DFT results

formula	symmetry	system	theory	theoretical band gap E_g [eV]	expt.
2H-GeC	-	pressurized to 4.5 GPa	DFT-PBE	2.43	-
Y2MgTe4	#187	+1% biaxial strain parallel to (0001)	DFT-PBE	1.12	-
baddeleyite (ZrO2)	-	-	GW (G0W0@PBEsol)	5.20	band gap 5.5 eV
MoWS2Te2	#187	+1% uniaxial deformation along [0001], cell otherwise fixed	DFT (LDA)	0.00	-
ordered Zn0.25Cd0.75O	#215	-	HSE06+D3(BJ)-ATM	1.21	Zn0.25Cd0.75O (alloy, Fm-3m): optical gap 2.8 eV
Cd3HgS4	P3m1	on the lattice of Cd3HgSe4	PBE+D3(BJ)	0.37	-
SnGe2SiO8	#5	-	DFT-PBE	3.00	-
NbZr3C4	#166	+2% biaxial strain in (0001), no Poisson relaxation	DFT-PBEsol	0.00	-